| formula | space group | system | method | result | experiment |
|---|---|---|---|---|---|
| defect chalcopyrite cadmium thiogallate | No. 82 | - | r2SCAN+rVV10 | volume per atom 22.4 Å³/atom | volume 22.37 Å³/atom (diffraction) |
| galenobismutite (PbBi<sub>2</sub>S<sub>4</sub>) | - | - | revPBE+D3 | modulus of elasticity in shear (isotropic) 29.8 GPa; tensile modulus (isotropic) 76.3 GPa; polycrystalline Poisson's ratio ν 0.282; elastic tensor component C<sub>11</sub> 94.1 GPa; elastic tensor component C<sub>12</sub> 38.3 GPa; elastic tensor component C<sub>13</sub> 36.5 GPa | - |
| molybdenum borocarbide | No. 63 | - | BEEF-vdW | elastic tensor component C<sub>33</sub> 552 GPa; elastic tensor component C<sub>44</sub> 172 GPa; elastic tensor component C<sub>66</sub> 177 GPa | - |
| C15 YFe2 | Fd-3m | - | RPBE | lattice constant a 7.383 Å | a = 7.372 Å |
| HfMo<sub>2</sub> | No. 227 | - | BEEF-vdW, with its ensemble's spread | formation energy from the elements -0.15 eV per atom | formation enthalpy -19.2 kJ/mol (powder, high-temperature direct synthesis calorimetry) |
| CsCl-type ruthenium aluminide | - | - | rVV10 | modulus of elasticity in shear (isotropic) 103 GPa; tensile modulus (isotropic) 265 GPa; polycrystalline Poisson's ratio ν 0.279; elastic tensor component C<sub>11</sub> 309 GPa; elastic tensor component C<sub>12</sub> 144 GPa; elastic tensor component C<sub>13</sub> 144 GPa | shear modulus 106 GPa (polycrystal, experimental column of Table 8), Young's modulus 267 GPa, Poisson's ratio 0.28 (polycrystal, experimental column of Table 8) |
| ilmenite sodium bismuthate | No. 148 | - | HSEsol | theoretical bandgap 2.87 eV | band gap 2.53 eV |
| NaCl-type barium selenide | - | - | optB88-vdW | Γ-point TO mode frequency 108 cm⁻¹ | zone-centre TO phonon 100 cm⁻¹ |
| Cu4O3 | I41/amd | on the r2SCAN structure | PBEsol with ACBN0's U's | theoretical bandgap 0.86 eV | Cu4O3 (I41/amd): optical gap 1.37 eV (the onset of strong absorption, above a weaker tail, at room temperature, by optical absorption, on a film) |
| CoGa<sub>3</sub> | No. 136 | - | PBE+D3 | formation energy from the elements -0.28 eV per atom | formation enthalpy -118 kJ/mol (give or take 0.023, by high-temperature direct synthesis calorimetry) |
| CsSbS<sub>2</sub> | No. 14 | - | RPBE | volume per atom 46.6 Å³/atom | volume 32.64 Å³/atom (diffraction) |
| FeSi2 | Cmce | - | BLYP | lattice constant a 10.082 Å; b-axis lattice constant 7.849 Å; c 7.931 Å | a = 9.877, b = 7.8, c = 7.832 Å (300 K, neutron powder diffraction, on the paper's own axes) |